Simulation summary

We ran N12 on a (010)-oriented surface of CuAlSTe (#9) (15.9 Å thick film) and found that its electron affinity is 3.66 eV.
When a neutral K vacancy in KCu2TaSe4 (Pm) (32-atom cell, from the pure elements) is calculated with SevenNet-l3i5 (machine-learned potential), the formation energy is 2.28 eV.
When Hf3NbN4 (#15) is calculated with r2SCAN meta-GGA, the density of states within about 0.4 eV of the Fermi level is 0.291 states/eV per atom.
When MgScCo4B4 (#123) is calculated with r2SCAN meta-GGA, the lattice constant a is 3.456 Å and the lattice constant c is 8.258 Å.
We ran r2SCAN+D3(BJ) on BaTiV2O8 (#164) and found that its volume is 15.4 Å³/atom.
We ran GGA-PBEsol on substitutional Nb on the Ca site in brownmillerite dicalcium aluminate (1 out of 8) and found that its substitution energy is 5.56 eV.
When substitutional Te on the Cl site (next to 6 Cs) in Cs3Ag2Cl3Br2 (#69) (1 out of 9) is calculated with HSE06 hybrid DFT (remark: doubtful: the run may have ended in a false, metastable or unconverged electronic or spin state), the calculated widest gap near the Fermi level is 1.976 eV and the calculated gap between filled and empty levels is 0.000 eV.
When a neutral Ag vacancy defect (next to 6 Ag and 6 Al) in Ag5Al7 (#10) (24-atom host supercell) is calculated with r2SCAN meta-GGA, the mean outward shift of the defect site's first shell of neighbours is -0.054 Å and the largest shift of a host atom is 0.137 Å.
We ran HSE06 hybrid DFT on a (11-20)-oriented surface of YScCu2O4 (#164) (6.7 Å thick film) and found that its surface energy is 0.90 J/m2.
We ran HSE06 hybrid DFT on a neutral Zn-on-Pd antisite in Zr2PdZn2 (P4/mbm) (30-atom cell, from the pure elements) (remark: doubtful: it includes the strain energy of another functional's geometry) and found that its formation energy is 0.85 eV.
We ran optB86b-vdW+U on Mg6ZnHgSe6Te2 (Cm) (remark: doubtful: it includes the strain energy of another functional's geometry) and found that its energy of mixing from Mg3ZnSe3Te and Mg3HgSe3Te in the Pm structure is 0.532 meV/atom.
When the (101) surface of Hf4NiSi (P4/mcc) (8.0 Å film) is calculated with HSE06 hybrid DFT (remark: doubtful: it includes the strain energy of another functional's geometry), the surface energy is 2.07 J/m2.
We ran HSE06 hybrid DFT on a neutral Ti-on-Ta antisite defect in Ti5TaIr2 (#115) (32-atom host supercell) and found that its density of states within about 0.4 eV of the Fermi level is 0.799 states/eV per atom.
We ran GGA-PBEsol on Ti6AlCdP (P-62c) and found that its density of states within about 0.4 eV of the Fermi level is 1.170 states/eV per atom and its energy of mixing from Ti6Cd2P and Ti6Al2P in the P-62m structure is 11.69 meV/atom.
We ran GGA-PBEsol on SrAu2Zn2 (#67) and found that its density of states within about 0.4 eV of the Fermi level is 0.426 states/eV per atom.
When the (100) surface of Nb4Ru5Ni (C2/m) (13.4 Å film) is calculated with PET-OMat-S (machine-learned potential), the surface energy is 2.43 J/m2.
When a neutral Ga vacancy defect (next to 1 In, 2 Se and 1 Te) in a sheet of In2GaTeSe2 (36-atom host supercell) is calculated with r2SCAN meta-GGA (remark: doubtful: the moment doesn't fit the electron count, so bands are partly filled on this k-mesh), the net spin moment of the cell is 0.500 μB and the largest spin moment on one atom is 0.076 μB.
We ran DD-PBE0 on substitutional Hf on the Nb site in double perovskite Sr2CoNbO6 (#225) (1 out of 4) and found that its calculated widest gap near the Fermi level is 1.721 eV and its calculated gap between filled and empty levels is 0.000 eV.
When Pt3Pd (#194) is calculated with r2SCAN+SOC, the volume is 15.3 Å³/atom.
When a (110)-oriented surface of Hf4MoPd (#123) (11.7 Å thick film) is calculated with optB88-vdW (remark: doubtful: it includes the strain energy of another functional's geometry), the surface energy is 1.95 J/m2.
When a (010)-oriented surface of YIrSi (#62) (4.2 Å thick film) is calculated with HSE06 hybrid DFT, the work function is 2.67 eV.
When Ga4Al4AsPSb6 (#8) is calculated with r2SCAN meta-GGA, the density is 4.639 g/cm³, the mean distance to the nearest neighbour is 2.564 Å, the lattice constant a is 29.00 Å, the lattice constant b is 4.246 Å, the lattice constant c is 7.352 Å and the β of the conventional cell is 104.7 °.
We ran vdW-DF-C09 on a neutral C vacancy defect (site 2 of 5) in Nb2Si3C5 (#156) (40-atom supercell, referenced to the pure elements) (remark: doubtful: it includes the strain energy of another functional's geometry) and found that its formation energy is 1.47 eV.
We ran HSE06 hybrid DFT on Ba2Ag4SnGe3 (#38) and found that its volume is 24.2 Å³/atom.
We ran GGA-PBEsol on ScPdAg (#107) and found that its density of states within about 0.4 eV of the Fermi level is 0.548 states/eV per atom.
When a neutral Hf vacancy defect (site 1 of 4) in Hf4ZrSSe9 (#156) (45-atom supercell, referenced to the pure elements) is calculated with SCAN+rVV10 (remark: doubtful: it includes the strain energy of another functional's geometry), the formation energy is 7.69 eV.
We ran DFT-LDA on a (001)-oriented surface of K2HgCl4 (#12) (20.6 Å thick film) and found that its electron affinity is 3.42 eV.
We ran r2SCAN meta-GGA on a (10-10) film of Hf2ZnC (~8 Å thick, indexed on the ordered crystal's axes) and found that its calculated band gap is 0.00 eV.
When titanium trisulfide (TiS3) (#11) is calculated with rVV10, the calculated widest gap near the Fermi level is 0.318 eV and the calculated gap between filled and empty levels is 0.318 eV. Experiment gives it a band gap of 0.9 eV (77 K, photocurrent spectroscopy).
When a (110)-oriented surface of CrAu8 (#139) (12.2 Å thick film) is calculated with HSE06 hybrid DFT, the density of states within about 0.2 eV of the Fermi level is 0.255 states/eV per atom, the spin polarisation near the Fermi level is 13.39 % and the largest spin moment on one atom is 4.090 μB.
When a neutral Se-on-Ga antisite defect in LaGaSe2 (#5) (32-atom supercell, referenced to the pure elements) is calculated with HSE06 hybrid DFT (remark: doubtful: it includes the strain energy of another functional's geometry), the formation energy is 1.76 eV.
We ran r2SCAN meta-GGA on a neutral Zn-on-La antisite defect in LaNi3Zn2 (#191) (36-atom host supercell) and found that its mean outward shift of the defect site's first shell of neighbours is -0.024 Å and its largest shift of a host atom is 1.664 Å.